{"compound": "GeMg₂O₆Sn", "space_group": "No. 146", "method": "LDA", "remark": "doubtful: it includes the strain energy of another functional's geometry", "formation energy [eV/atom]": -2.4}
{"compound": "Cu₂S₄SnZn", "space_group": "No. 31", "method": "LDA", "formation energy [eV/atom]": -0.6, "measured": "Cu2S4SnZn (I-4): formation enthalpy -468 kJ/mol (at 298 K, by reaction calorimetry from simple sulphides)"}